Simulation summary

According to MACE-MPA-0 (machine-learned potential), ordered Mg₀.₁₂₅Zn₀.₈₇₅S in P3m1 (+1% (0001) biaxial strain) has a volume of 20.9 Å³/atom. At the PET-OMat-S (machine-learned potential) level, HfTa₄W₂C₇ (hafnium tantalum tungsten carbide) in R3m (+0.75% (0001) biaxial strain) shows an energy relative to the unstrained cell of 2.109 meV/atom and a mean in-plane stress, positive in tension of 4.024 GPa. According to HSE06+D3(BJ), a 2D slab of CuTe₂Cl (ε_biax = +2.4% in plane) has an ionization potential of 6.00 eV. At the PBEsol level, Co₂PAs₂Cl in P2₁ shows a volume of 14.4 Å³/atom. At the MACE-MPA-0 (machine-learned potential) level, InGaSeTe in Ima2 (-0.75% (001) biaxial strain) shows an energy relative to the unstrained cell of 0.546 meV/atom and a mean in-plane stress, positive in tension of -0.401 GPa. At the WC level, AgAuSb (silver gold antimonide) in P4/nmm (in the MnAuSb lattice) shows a density of states within about 0.4 eV of the Fermi level of 0.340 states/eV per atom. At the revPBE level, ZrGeO4 in I41/a shows a volume of 11.0 Å³/atom. In the lab, it shows a volume of 10.41 Å³/atom (diffraction). At the LDA level, ideal beta-cristobalite germanium dioxide (remark: doubtful) shows a volume of 20.5 Å³/atom. When GeO2 (P42/mnm) is measured, the volume is 9.23 Å³/atom (diffraction). At the r2SCAN level, Ti₃Mo₃C₂N₄ in P3̄m1 (+2.4% shear deformation between [112̄0] and [11̄00]) shows a mean distance to the nearest neighbour of 2.155 Å, a shortest distance from N to its first shell of neighbours of 2.160 Å and a longest distance from N to its first shell of neighbours of 2.206 Å. At the WC level, ordered Si₀.₅Sn₀.₅ in Pm3̄m shows a density of states within about 0.2 eV of the Fermi level of 0.541 states/eV per atom and a mean Fermi velocity of 13.58 10⁵ m/s. According to PBE, Zn₃InAlO₆ (zinc indium aluminum oxide) in R3m (under biaxial strain of +2% in the (0001) plane, other dimensions fixed) has a mean distance to the nearest neighbour of 1.995 Å, a shortest distance from O to its first shell of neighbours of 1.895 Å and a longest distance from O to its first shell of neighbours of 2.235 Å. According to PET-OMAD-S (machine-learned potential), Mg₂Zn₃Se₂Te₃ in R3m has a volume of 27.4 Å³/atom. According to PBE, Sr₂TiVO₆ (strontium titanium vanadium oxide) in P4/mmm (+0.8% (100) biaxial strain) has a magnetic moment of 0.10 μB/atom. According to SevenNet-0 (machine-learned potential), ordered Sc₀.₇₅In₀.₂₅N in Cmmm (under uniaxial strain of -2% in the [001] direction) has an energy relative to the unstrained cell of 3.905 meV/atom and a uniaxial stress, positive in tension of -5.345 GPa. According to PBEsol, Cu3Au-type HfRh₃ (P = 15 GPa) has a lowest optical phonon at the zone centre (negative if imaginary) of 154.8 cm⁻¹. At the HSE06 level, SrCaTiSnO6 in Pmmm shows a computed smallest direct gap of 4.612 eV.